MEAM (force field) predicts that CoPd (No. 187) has a V/N of 13 A^3/atom.
CHGNet 0.3.0 (machine-learned potential) predicts that TiNbO4 (I-4m2) (+1.6% biaxial strain in the (001) plane) has a V/N of 13 A^3/atom.
SevenNet-0 (machine-learned potential) predicts that TiPtSi (No. 216) has a V/N of 17 A^3/atom.
As measured, unstrained CuCl (F-43m) has a volume of 19.90 Å³/atom (diffraction). PBE predicts that zinc-blende CuCl (F-43m) (+1.5% biaxial strain in the (110) plane) has a V/N of 20 A^3/atom.
Measurements on CdSe (P63mc) find a volume of 28.05 Å³/atom (diffraction). MACE-MPA-0 (machine-learned potential) gives cubic CdSe (No. 216) a V/N of 30 A^3/atom.
PBEsol predicts that In2GaAlO6 (P-6m2) (+0.5% biaxial strain in the (0001) plane) has a V/N of 12 A^3/atom.
PBE gives Lu2CrMn3 (No. 63) a V/N of 16 A^3/atom.
Experimentally, unstrained FePt (P4/mmm) has a volume of 13.80 Å³/atom (diffraction). r2SCAN gives fct FePt (+1.6% biaxial strain in the (001) plane) a V/N of 14 A^3/atom.